monoclinic Co5 Pd2 in C2/m / MACE-MPA-0 (machine-learned potential) / atomic volume: 12.4 Å³/atom
monoclinic Al7 As6 Ga2 P3 in Cm / PET-MAD-S 1.6 (machine-learned potential) / atomic volume: 22.1 Å³/atom
Ta5NbSb2 in P-4m2 / MACE-MPA-0 (machine-learned potential) / atomic volume: 18.6 Å³/atom
orthorhombic Bi2 K4 O5 in Amm2 / MACE-MPA-0 (machine-learned potential) / atomic volume: 23.0 Å³/atom
cubic ordered Sc0.25Ga0.75N in Pm-3m / SevenNet-l3i5 (machine-learned potential) / atomic volume: 10.4 Å³/atom
monoclinic Cd2 Te3 Zn1 in C2 / r2SCAN meta-GGA / atomic volume: 32.9 Å³/atom
InSb-I / PBE+D4 / atomic volume: 35.0 Å³/atom [lab value: volume = 33.85 Å³/atom (diffraction)]
WTiO4 in Pmma / PET-MAD-S 1.6 (machine-learned potential) / atomic volume: 11.3 Å³/atom